DFT results

AlInTe3 in Cm, no. 8 by PBE+D3(BJ) (remark: without LO-TO splitting) → highest zone-center phonon 296 cm-1
rutile TiO2, +1.5% biaxial strain in the (001) plane, other dimensions held by r2SCAN → hole mass (harmonic mean over directions) 3.644 m_e, energy relative to the unstrained cell 6.768 meV/atom, mean in-plane stress, positive in tension 6.648 GPa [experiment: unstrained TiO2 (anatase, I41/amd): hole mass 0.8 m_e (298 K)]
GaIn2ScO6 in R3, no. 146 by PBE → shear modulus (Hill average) 69.28 GPa, Young's modulus (Hill average) 182.0 GPa, elastic constant C11 287.5 GPa, elastic constant C12 139.4 GPa, elastic constant C13 100.9 GPa
Sr2FeVO6 in P4/mmm by PBEsol → formation energy -2.47 eV/atom
CdHgZn6S8 in P3m1 by HSE06@PBE → calculated smallest direct gap 1.839 eV
Ca2FeI6 in Fm-3m, on the lattice of Sr2FeI6 by LDA (remark: doubtful: the gap is so narrow that the bands may be crossed or inverted) → calculated band gap 0.04 eV
VNb2WO8 in Pm, no. 6, +3% uniaxial strain along [100] by PBEsol (remark: doubtful) → density of states within about 0.4 eV of the Fermi level 0.462 states/eV per atom
Ni5CoO6 in P-3m1, no. 164, -1.2% biaxial strain in the (0001) plane by AM05 → magnetic moment 0.08 μB/atom
Co2PdPtSi4 in Pm, no. 6, -1% uniaxial strain along [010] by optB88-vdW (remark: doubtful: it includes the strain energy of another functional's geometry) → energy relative to the unstrained cell 1.250 meV/atom
GaInSeTe, ultrathin sheet, +1.2% biaxial strain in its plane by PBE0@PBE (remark: doubtful) → electron affinity 3.93 eV
Cd4SbB3O10 in Cm, -3% biaxial strain in the (010) plane, other dimensions held by HSE06@PBE → calculated smallest direct gap 3.962 eV
Pt6MoNb in P-6m2, no. 187 by WC → calculated band gap 0.00 eV
Zr2CN in P4/mmm, no. 123 by LDA (remark: doubtful: it includes the strain energy of another functional's geometry) → energy relative to the R-3m order -4.598 meV/atom
PbCsI3 in Pm-3m, no. 221, on the lattice of CsPbBr3 by AM05 → calculated smallest direct gap 0.763 eV
rock-salt MgS in Fm-3m, -1.5% biaxial strain in the (001) plane by HSE06@PBE → calculated band gap 3.78 eV
ordered Cd0.5Zn0.5O in P4/nmm, no. 129 by rev-vdW-DF2 → volume 14.3 Å³/atom
ordered NbAs0.5P0.5 in Imm2, no. 44 by PBEsol → density of states within about 0.2 eV of the Fermi level 0.168 states/eV per atom
MnBiSbS4, sheet by PBEsol → magnetic moment 0.71 μB/atom
LaKO2 in R-3m, no. 166, +3.6% biaxial strain in the (10-10) plane by TASK → calculated band gap 5.28 eV
Al2GaInSe6 in Cm, no. 8 by PBE → electron effective mass 0.23 m_e
2H-SiC in P63mc, -0.8% biaxial strain in the (10-10) plane by Tersoff (force field) → energy relative to the unstrained cell 2.257 meV/atom, mean in-plane stress, positive in tension -4.668 GPa
SnAgNaBaSe4 in C2, no. 5, at 2 GPa by PBE → hole mass (harmonic mean over directions) 0.846 m_e
AlCl3 in R-3c, no. 167 by PBE → volume 21.2 Å³/atom [experiment: AlCl3 (C2/m): volume 22.09 Å³/atom (diffraction)]
MoWS2Se2 in P-6m2, no. 187 by PBE+D3(BJ) (remark: without LO-TO splitting) → highest zone-center phonon 455 cm-1